Within HSE06, Nb3BrCl7 [Cm] is found to have a sizes of the largest moments within atomic spheres (Nb) of 0.19 μB.
CeHg2Co3F12 [C2/m] was studied in HSE06, where its sizes of the largest moments within atomic spheres (Co) equals 2.67 μB.
Within HSE06, SrCrCmZrO6 [R3m] is found to have a sizes of the largest moments within atomic spheres (Cm) of 6.47 μB and a sizes of the largest moments within atomic spheres (Cr) of 2.39 μB.
Within HSE06, Cu2FeV3(PO4)6 [P1] is found to have a sizes of the largest moments within atomic spheres (Fe) of 4.05 μB, a sizes of the largest moments within atomic spheres (V) of 1.25 μB and a sizes of the largest moments within atomic spheres (Cu) of 0.81 μB.
Within HSE06, KCdMnBr5 [C2/c] is found to have a sizes of the largest moments within atomic spheres (Mn) of 4.42 μB.
Within HSE06, In2Nb6VCl18 [R-3] is found to have a sizes of the largest moments within atomic spheres (V) of 2.56 μB.
Within HSE06, Cs2KU2O7 [Cmcm] is found to have a sizes of the largest moments within atomic spheres (U) of 0.82 μB.
Y3UO7 [Cmcm] was studied in HSE06, where its sizes of the largest moments within atomic spheres (U) equals 0.85 μB.
Within HSE06, Li6NiFe(CO3)2(PO4)2 [Pm] is found to have a sizes of the largest moments within atomic spheres (Fe) of 3.42 μB and a sizes of the largest moments within atomic spheres (Ni) of 1.72 μB.
Within HSE06, Fe2Cr3O12 [P21/c] is found to have a sizes of the largest moments within atomic spheres (Fe) of 4.02 μB.
Within HSE06, PtV2Se7 [C2/m] is found to have a sizes of the largest moments within atomic spheres (V) of 1.16 μB.
VHCl4 [C2/c] was studied in HSE06, where its sizes of the largest moments within atomic spheres (V) equals 1.75 μB.
Tl2TiCl5 [Pmmm] was studied in HSE06, where its sizes of the largest moments within atomic spheres (Ti) equals 0.81 μB.
Within HSE06, Cu3Mo2O9 [Pnma] is found to have a sizes of the largest moments within atomic spheres (Cu) of 0.77 μB and a sizes of the largest moments within atomic spheres (O) of 0.16 μB. In experiments on it, the ordered moment is 0.74 μB (for Cu, the largest of the copper sites' moments, at 1.6 K, by neutron diffraction, on a powder).
Rb2Cu2NiCl6 [P-1] was studied in HSE06, where its sizes of the largest moments within atomic spheres (Ni) equals 1.69 μB.
Within HSE06, Y6CoSe5 [C2/m] is found to have a sizes of the largest moments within atomic spheres (Co) of 1.45 μB and a sizes of the largest moments within atomic spheres (Y) of 0.14 μB.